DFT results

Rb4CoAuC4 in P-3m1 was studied in r2SCAN meta-GGA, where its computed bandgap equals 0.00 eV.

cobalt aluminate spinel (+1.2% biaxial strain in the (001) plane) was studied in GGA-PBEsol, where its computed bandgap equals 0.82 eV. Experiment gives CoAl2O4 (Fd-3m) a band gap of 3.9 eV (powder, nanostructure, diffuse reflectance).

Within rSCAN, α-cuprous aluminum tetrachloride (+1% uniaxial strain along [001]) is found to have a computed bandgap of 3.10 eV. Experimentally, unstrained CuAlCl4 (P-42c) has an optical gap of 4.3 eV (powder, diffuse reflectance edge).

Within GW (G0W0@PBE), orthorhombic germanium monosulfide in Pnma (+3.6% biaxial strain in the (100) plane) is found to have a computed bandgap of 1.74 eV. Experimentally, unstrained GeS (Pnma) has a band gap of 1.8 eV (300 K).

c-hafnium oxide was studied in DFT-LDA, where its computed bandgap equals 3.64 eV. When HfO2 (monoclinic, P21/c) is measured, the band gap is 5.7 eV.

Within PBE0@PBE, Sb<sub>2</sub>Se<sub>2</sub>Te in R-3m (+3% biaxial strain in the (0001) plane, other dimensions held) is found to have a computed bandgap of 1.02 eV.

Within GFN1-xTB (tight binding), 3R-tungsten disulfide (+2.4% shear strain between [1-100] and [0001]) is found to have a computed bandgap of 1.82 eV. Measurements on unstrained WS2 (3R, R3m) find an optical gap of 2.07 eV.

Within HSE06@PBE, stishovite (silica) in P4<sub>2</sub>/mnm is found to have a computed bandgap of 7.51 eV. When it is measured, the optical gap is 8.75 eV (single crystal, 290 K, optical absorption threshold).

InGaAl2Sb4 in Pmm2 was studied in HSE06@PBE, where its computed bandgap equals 1.09 eV.

Within r2SCAN+rVV10, rhombohedral BiAlO<sub>3</sub> in R3c is found to have a computed bandgap of 3.30 eV.

scheelite calcium tungstate (-2% biaxial strain in the (001) plane) was studied in HSE06@PBE, where its computed bandgap equals 5.84 eV.

Within PBE+U, cubic perovskite KNiF3 in Pm-3m (-2.4% uniaxial strain along [110]) is found to have a computed bandgap of 5.15 eV. Experiment gives unstrained KNiF3 (cubic perovskite, Pm-3m) a band gap of 6.2 eV (approximate value).

Within GGA-PBE, In<sub>3</sub>BP<sub>4</sub> in P-43m is found to have a computed bandgap of 0.48 eV.

Within HSE06@PBE, Na2CO3 in P63/mmc (+4.5% biaxial strain in the (0001) plane) is found to have a computed bandgap of 4.90 eV.

Within GGA-PBEsol, ordered CdS<sub>0.6</sub>Se<sub>0.4</sub> in I-4m2 is found to have a computed bandgap of 0.71 eV.

ordered Ba<sub>0.5</sub>Ca<sub>0.5</sub>ZrO<sub>3</sub> in Amm2 was studied in PBE0@PBE, where its computed bandgap equals 6.00 eV.

Within GGA-PBEsol, alpha-CsPbI3 in Pm-3m is found to have a computed bandgap of 1.32 eV.

Zr<sub>4</sub>CdAlC<sub>2</sub> in P-6m2 (+0.75% biaxial strain in the (0001) plane) was studied in GGA-PBEsol, where its computed bandgap equals 0.00 eV.

Li<sub>2</sub>TiWO<sub>6</sub> in R3 (at 6 GPa) was studied in GGA-PBEsol, where its computed bandgap equals 3.58 eV.

As4SeS in Pc (at 3 GPa) was studied in rev-vdW-DF2, where its computed bandgap equals 0.00 eV.

Sr3HfTi2O9 in P4/mmm (+2.4% uniaxial strain along [001], other dimensions held) was studied in GGA-PBEsol, where its computed bandgap equals 1.65 eV.

CoCu in P-6m2 (-2.4% biaxial strain in the (11-20) plane, other dimensions held) was studied in r2SCAN meta-GGA, where its computed bandgap equals 0.00 eV.

Ti<sub>4</sub>Hf<sub>2</sub>CN in P-3m1 (on the lattice of Ti4V2CN) was studied in r2SCAN+rVV10, where its computed bandgap equals 0.00 eV.

Within GGA-PBE, In<sub>3</sub>GaAl<sub>2</sub>N<sub>6</sub> in Cm (+2% biaxial strain in the (100) plane, other dimensions held) is found to have a computed bandgap of 0.69 eV.